DFT results

With r2SCAN, we obtain for Ta3MnRu2 (Cmmm) a volume per atom of 15 A^3/atom. As measured, BS (rhombohedral r-BS, R-3m) has a bulk modulus of 42.2 GPa (powder, 300 K, synchrotron X-ray diffraction in diamond anvil cell). With r2SCAN+rVV10, we obtain for rhombohedral boron monosulfide (R3m) a shear modulus of 47.8 GPa, a Young's modulus of 114 GPa, a Poisson coefficient of 0.19, a density of 2.59 g/cm3, a bulk modulus (K) of 32.1 GPa and a universal anisotropy factor A_U of 16.